[r²SCAN] Be2Sn2As3P [C2]: ΔHf = -0.3 eV atom⁻¹
[r2SCAN+rVV10] monoclinic BiSb3F20 [#5]: ΔHf = -2.3 eV atom⁻¹
[r²SCAN] tetragonal calcium nickel nitride CaNiN [#131]: ΔHf = -0.8 eV atom⁻¹
[r²SCAN] Ba2MgGe2O7 [P-421m]: ΔHf = -2.6 eV atom⁻¹
[r²SCAN] tetragonal zirconium nickel phosphide ZrNiP2 [#129]: ΔHf = -1.0 eV atom⁻¹
[SCAN] orthorhombic LaInO3 [Pnma]: ΔHf = -2.8 eV atom⁻¹
[r²SCAN] kyanite (Al2SiO5): ΔHf = -3.2 eV atom⁻¹ [expt.: formation enthalpy -2594 kJ/mol, or -3.361 eV/atom (298 K, NIST-JANAF thermochemical tables)]
[r2SCAN+rVV10] tetragonal potassium copper chloride K2CuCl5 [#107]: ΔHf = -1.5 eV atom⁻¹